| compound | space group | theory | V/N [Å3/atom] | expt. |
|---|---|---|---|---|
| LuN | Fm-3m | PET-MAD-S 1.6 (machine-learned potential) | 13 | volume = 13.53 Å³/atom (diffraction) |
| monoclinic GaAlFeMnF10 | No. 8 | r2SCAN+rVV10 | 12 | - |
| L12 Au3Pt | - | CHGNet 0.3.0 (machine-learned potential) | 17 | - |
| monoclinic intermetallic W5Mo2 | No. 12 | EAM (force field) | 16 | - |
| cubic Si5Ge3 | No. 215 | revTPSS | 21 | - |
| monoclinic BaNCSCl | No. 11 | PET-OMAD-S (machine-learned potential) | 23 | volume = 23.32 Å³/atom (diffraction) |
| SnGe2SiO8 | Pm | rigid-ion Morse (force field) | 10 | - |
| orthorhombic Pd2SiGe | No. 26 | DFT (PBEsol) | 15 | - |
| monoclinic intermetallic MnFe6 | No. 12 | MEAM (force field) | 12 | - |
| cubic palladium telluride (PdTe2) | No. 205 | MACE-MPA-0 (machine-learned potential) | 25 | PdTe2 (P-3m1): volume = 23.90 Å³/atom (113 K, diffraction) |
| aragonite-type PbCO3 | - | MACE-MPA-0 (machine-learned potential) | 14 | volume = 13.54 Å³/atom (diffraction) |
| Ga3AlP3As | R3m | SevenNet-0 (machine-learned potential) | 21 | - |